Simulation summary

GGA-PBE gives a two-dimensional (2D) nanosheet of ordered AlSe0.5S0.5 an average two-dimensional elastic modulus E2D of 73.24 N/m.
Stillinger-Weber (force field) predicts that ordered HgS0.6Se0.2Te0.2 (R3m) (under biaxial strain of -3% in the (0001) plane) has a mean atomic volume of 26 Å3/atom.
PET-OMat-S (machine-learned potential) gives LiH2OCl (Cmcm) a lowest optical-branch frequency at the BZ center (negative for an imaginary mode) of 41.11 cm⁻¹.
GGA-PBEsol predicts that glaserite-type K1.5Na0.5CrO4 (under biaxial strain of +2% in the (10-10) plane) has an electron band mass of 4.07 m_0.
HSEsol gives ordered VS1.5Te0.5 (P3m1) a magnetic moment of 0.4 μB per atom.
MS2 gives ordered Hg0.5Cd0.5Se (P3m1) (under an applied pressure of 1 GPa) a mean atomic volume of 28 Å3/atom.
In experiments on SiO2 (P41212), the volume is 14.27 Å³/atom (diffraction). r2SCAN meta-GGA predicts that low cristobalite (SiO2) has a mean atomic volume of 14 Å3/atom.
GGA-PBEsol predicts that KTl2AsO4 (I-42m) has a lowest optical-branch frequency at the BZ center (negative for an imaginary mode) of 50.90 cm⁻¹.